{"compound": "YSc3Ni4", "space_group": "R-3m, #166", "method": "G0W0 from r2SCAN", "τ_e at 2 eV (G₀W₀) [fs]": 6.5, "electron IMFP at 2 eV (G0W0) [nm]": 1.3, "electron IMFP at 5 eV (G0W0) [nm]": 0.36, "τ_h at 2 eV (G₀W₀) [fs]": 5.7, "inelastic scattering length of holes at 2 eV in the G0W0 approximation [nm]": 0.5}
{"compound": "PbSi3O8", "space_group": "P3221, #154", "method": "DD-RSH-CAM with spin-orbit coupling", "calculated energy by which the lowest direct gap exceeds the band gap with the DD-RSH-CAM functional [eV]": 0.00}
{"compound": "Mg3In2S6", "space_group": "C2/m, #12", "method": "PBEsol", "calculated minimum direct energy gap [eV]": 1.63, "calculated band-gap energy (incl. SOC) [eV]": 1.27}
{"compound": "BaGa2Se4", "space_group": "P1, #1", "method": "HSE06", "magnetization M [μ_B/atom]": 0.00}
{"compound": "NbSi", "space_group": "Cmcm, #63", "system": "(111) surface plane", "method": "r2SCAN", "E_surf [J m⁻²]": 1.40}
{"compound": "TiTaMo", "space_group": "C2/m, #12", "method": "r2SCAN", "cell volume per atom [A^3/atom]": 16.7}
{"compound": "C15 ZrFe2", "space_group": "Fd-3m", "method": "r2SCAN", "maximum atomic magnetic moment μ_max [μB]": 2.51, "volume magnetization μ_0M [T]": 0.93, "magnitude of the spin polarization at the Fermi level [%]": 11, "min(E_non-FM) − E_FM [meV per magnetic atom]": 151, "lab value": "ordered moment = 2.11 μB (for Fe, leaving out a diffuse negative magnetisation, at 4.2 K, by polarised neutron diffraction, on a single crystal), saturation moment per atom = 1.07 μB (C15, 4.2 K)"}
{"compound": "YCr(BO3)2", "space_group": "R-3, #148", "method": "HSE06", "calculated energy gap [eV]": 5.16}
{"compound": "LiNbO3-type magnesium titanium trioxide", "method": "HSE06", "magnetization M [μ_B/atom]": 0.00}
{"compound": "Cr2B3", "space_group": "Cmcm, #63", "method": "r2SCAN", "heat of formation [eV atom⁻¹]": -0.37}
{"compound": "Bi8Se3", "space_group": "R-3m, #166", "method": "r2SCAN+D4, with independent particles", "optical constant k of the film at 193 nm": 1.32, "n (film, λ = 193 nm)": 0.84}
{"compound": "Sc5GeTe5", "space_group": "C2/m, #12", "method": "Ziman's formula (on r2SCAN's electron-phonon coupling, with PBEsol's spin-orbit correction)", "phonon-limited TCR at 300 K (r2SCAN, including any SOC correction) [% per K]": 0.366}
{"compound": "Sb3SeS3", "space_group": "P-1, #2", "method": "r2SCAN+rVV10", "heat of formation [eV atom⁻¹]": -0.20}
{"compound": "Tl2HgSnTe4", "space_group": "I-42m, #121", "method": "r2SCAN+rVV10", "phonon thermal conductivity κ_ph in the direction where it is highest, from the Boltzmann equation with r2SCAN at 300 K [W/(m·K)]": 0.43}
{"compound": "Zr6N5", "space_group": "C2/m, #12", "method": "r2SCAN", "ħω_p (r²SCAN) [eV]": 3.82, "r2SCAN square-wire resistivity ρ (w = 8 nm, T = 300 K) [uOhm cm]": 53.8, "electrical resistivity due to phonon scattering at 77 K, calculated with Ziman's formula and the r2SCAN functional [uOhm cm]": 3.61, "Drude relaxation time at 300 K (r2SCAN) [fs]": 7.9, "temperature coefficient of the phonon-limited resistivity at 300 K in r2SCAN [% per K]": 0.439, "maximum-to-minimum directional resistivity ratio from the r²SCAN functional": 1.42}
{"compound": "Ba4ZnO", "space_group": "Cmcm, #63", "method": "r2SCAN", "magnetization M [μ_B/atom]": 0.00}
{"compound": "HfNb2O7", "space_group": "Pa-3, #205", "method": "r2SCAN", "heat of formation [eV atom⁻¹]": -3.08}
{"compound": "Li2Zn3Ti6O16", "space_group": "P21, #4", "system": "(10-1) surface plane", "method": "r2SCAN", "ionization potential [eV]": 7.20}
{"compound": "La3Ir2O", "space_group": "C2/c", "method": "r2SCAN", "width of the spectral range with hyperbolic behavior [eV]": 0.00, "C*_ab": 3, "lightness L*": 71, "color coordinate a*": 2, "b*": -3, "smallest principal value of ħω_p [eV]": 1.72}
{"compound": "Nd4HgTe3", "space_group": "Cmmm, #65", "method": "r2SCAN", "width of the spectral range with hyperbolic behavior [eV]": 0.00, "C*_ab": 12, "lightness L*": 66, "color coordinate a*": 1, "b*": 12, "smallest principal value of ħω_p [eV]": 2.10}
{"compound": "Na3Ba2Si2", "space_group": "C2/m, #12", "method": "r2SCAN", "cell volume per atom [A^3/atom]": 36.8}
{"compound": "Y2ZnAl3", "space_group": "R-3m, #166", "method": "r2SCAN", "heat of formation [eV atom⁻¹]": -0.54}
{"compound": "Y2CSe", "space_group": "R-3m, #166", "system": "temperature: 600, bands: hse06, doping: 19", "method": "Boltzmann transport at a constant relaxation time (r2SCAN's bands fitted to HSE06's, with spin-orbit coupling)", "p-type Seebeck coefficient S (10¹⁹ cm⁻³, 600 K, CRTA) [uV/K]": 258, "m*_cond (10¹⁹ holes/cm³, 600 K) [m₀]": 0.42, "Fermi surface complexity factor at a hole concentration of 10¹⁹ cm⁻³ and 600 K": 1.2, "maximum p-type power factor at 600 K (τ = 10 fs) [μW/(cm K²)]": 13.5, "maximum p-type power factor along the best axis at 600 K (τ = 10 fs) [μW/(cm K²)]": 13.8, "thermoelectric power factor (PF) anisotropy ratio, best/worst axis, with hole doping optimised for the best axis (T = 600 K)": 1.1}
{"compound": "AgTeO3", "space_group": "P21/m", "method": "r2SCANh", "static dielectric constant κ": 22.2}